According to PET-MAD-S 1.6 (machine-learned potential), GaAlBAs3 (space group P3m1) has a bulk modulus of 81 GPa.
According to GGA-PBEsol, manganous sulfide (space group Fm-3m) (remark: not the ground state) has a density of states within about 0.2 eV of the Fermi energy of 0.607 states/eV per atom, an average Fermi velocity of 5.772 10⁵ m/s, a spin polarization around the Fermi energy of -19.69 % and a maximum local spin moment of 3.878 μ_B. Experimentally, it has an ordered moment of 5 μB (α, for Mn, low temperature, neutron diffraction).
At the GGA-PBE level, HfNb3WC5 (space group R3m) shows a calculated bandgap energy of 0.00 eV.
At the revPBE level, IrFeCTe (space group Pmn2_1) shows a density of states within about 0.2 eV of the Fermi energy of 0.577 states/eV per atom and a maximum local spin moment of 1.829 μ_B.
According to GGA-PBE, ordered Hf0.5Zr0.5N (space group P-6m2) ((11-20)-plane biaxial strain: +3%, cell clamped out of plane) has a density of states within about 0.2 eV of the Fermi energy of 0.300 states/eV per atom and a direction-averaged in-plane stress σip (positive for tension) of 16.05 GPa.
At the SevenNet-l3i5 (machine-learned potential) level, VPt3Se8 (space group P2/m) (remark: doubtful: it includes the strain energy of another functional's geometry) shows a formation energy per atom of -0.40 eV atom⁻¹.
At the PET-OMat-S (machine-learned potential) level, HgIn2Te4 (space group Ama2) shows a V/N of 37.6 Å³/atom. Measurements on HgIn2Te4 (I-4) find a volume of 33.81 Å³/atom (diffraction).
At the GGA-PBEsol level, ScYO3 (space group P3m1) shows a static relative permittivity of 21.7. Measurements on ScYO3 (amorphous) find a static permittivity of 17 (film).